Cl4 Cu7 S3 (space group P3m1, no. 156) by r2SCAN, from the optical spectrum => intraband plasma frequency 2.33 eV
Ca1 N2 Ta2 (space group P-3m1, no. 164), spin-paired calculation by r²SCAN => formation energy from the elements -1.05 eV/atom
Cu1 Nb1 O3 (space group R3c, no. 161) by r2SCAN+U => ρ 6.08 g/cm³
full-Heusler Sr2AuBi by r2SCAN+rVV10 => formation energy from the elements -0.97 eV/atom
Al3 Ba1 (space group Cmcm, no. 63), (110) face by r²SCAN => E_vac − EF 2.65 eV
Nb2 Si1 Te4 (space group P21/c, no. 14) by r2SCAN+rVV10 => bulk modulus 40 GPa
Cs3 Te4 V1 (space group P213, no. 198) by HSE06 => calculated energy gap 1.77 eV
Mg1 O5 Zn4 (space group P21, no. 4) by r²SCAN => ρ 5.14 g/cm³, energy above the lowest-energy combination of other phases 20 meV atom⁻¹, E_coh per atom 4.06 eV/atom
Al5 Ga3 Nb2 Si2 (space group P321, no. 150) by PBEsol => bulk modulus 119 GPa
hexagonal gallium(II) sulfide by r2SCAN+D4 => volume 21.6 Å3/atom; vs expt.: volume = 21.57 Å³/atom (diffraction)
LiNiGa2 (space group Fm-3m) by phonons alone in r2SCAN, at 300 K => electronic mean free path ℓ at T = 300 K calculated with r²SCAN 14.4 nm
P2 Se6 Ti1 (space group R3, no. 146) by r2SCAN+rVV10 => magnetic moment 0.00 μB/atom
Bi4 O9 Sr3 (space group Cc, no. 9) by HSE06 => volume 16.7 Å3/atom
Hf2 O13 Ta2 Zr2 (space group C2/m, no. 12) by HSE06 => calculated energy gap 4.24 eV
C3 Si1 (space group C2/m, no. 12) by r²SCAN => bulk modulus 87 GPa
Mg2 O6 Sb1 Tl1 (space group R-3, no. 148) by HSE06, with r2SCAN's spin-orbit correction => calculated bandgap of the photodiode absorber 3.10 eV
Be1 Pd2 S3 (space group I-4m2, no. 119), temperature: 300 by Boltzmann equation in PET-MAD, on a structure that the potential relaxed and DFT didn't => relative weight of the Wigner coherence term in κ_lat at 300 K (BTE with an ML interatomic potential) 0.13 %, 4ph share of the total scattering rate of heat-carrying phonons at 300 K (phonon BTE with an ML potential) 7.5 %, κ-weighted median phonon MFP (MLIP, BTE, 300 K) 150.5 nm, lattice contribution to the a-axis thermal conductivity at 300 K (MLFF + BTE) 46.08 W/(m·K), κ_lat along the b axis at 300 K from the phonon Boltzmann equation with a machine-learned potential 46.08 W/(m·K), lattice contribution to the c-axis thermal conductivity at 300 K from Boltzmann transport theory with a machine learning potential (MLP) 19.27 W/(m·K)
In2 Na1 S3 (space group Immm, no. 71) by r2SCAN+rVV10 => majority-minus-minority spin polarisation of the current 0.00 %, rms electron velocity at the Fermi level 7.92 10⁵ m/s, minimum plasma energy ħω_p over all directions 1.52 eV, electron mean free path–resistivity product λρ_0 28.9 10⁻¹⁶ Ω m², ρλ figure of merit along the optimum axis 18.2 10⁻¹⁶ Ω m², (ρλ)_max (worst axis) 155.7 10⁻¹⁶ Ω m²
Nb5 S4 Se1 (space group P-6m2, no. 187) by PBEsol => magnetic moment 0.00 μB/atom
As2 Ca1 Cu4 (space group R-3m, no. 166) by r2SCAN, from the optical spectrum => intraband plasma frequency 3.22 eV
C5 Ge1 Si4 (space group I-4, no. 82), (110) face by r²SCAN (remark: may be polar) => surface energy per unit area 3.42 J m-2
As1 Mg1 Na3 (space group P4/nmm, no. 129) by r²SCAN => calculated energy gap 0.00 eV
Ta2S (space group P4/nmm) by vdW-DF3-opt2 => volume 16.8 Å3/atom; vs expt.: Ta2S (Pbcm): volume = 17.35 Å³/atom (diffraction)
MnAlB (space group Cmcm) by Meep, on r2SCAN => photomask dense-line image contrast 93.0 %, mask ΔBF between two pitches 8.2 nm
As1 In2 Te1 (space group R-3m, no. 166) by r²SCAN => G-modulus 34 GPa, Young's modulus E 86 GPa
K2 Ni1 O2 (space group Immm, no. 71) by r2SCAN+U => volume 14.6 Å3/atom; vs expt.: K2 Ni1 O2 (I4/mmm): volume = 20.06 Å³/atom (diffraction)
Cd1 S2 Zn1 (space group I-42d, no. 122), bands: hse06, direction: fastest, kelvin: 300, field: 100, length: 50 by ensemble Monte Carlo (on r2SCAN's valleys corrected by HSE06) => electron ⟨v⟩ over the first 50 nm travelled at F = 100 kV/cm 2.30 10⁷ cm/s, Monte Carlo electron mobility along the field 520 cm²/Vs
La4Hf3O12 (space group R-3) by r²SCAN => volume 13.7 Å3/atom
Be4 Ni1 Zn1 (space group F-43m, no. 216) by phonons alone in r2SCAN, at 300 K => electronic mean free path ℓ at T = 300 K calculated with r²SCAN 18.7 nm
In1 Mg1 Rh1 (space group Fdd2, no. 43), (100) face by r²SCAN => E_vac − EF 4.31 eV
O5 Se1 W1 (space group P21/c, no. 14) by r2SCAN+D4 => ε(0) 20.1
Ca1 Hg1 O2 (space group R-3m, no. 166) by r2SCAN0 => volume 17.1 Å3/atom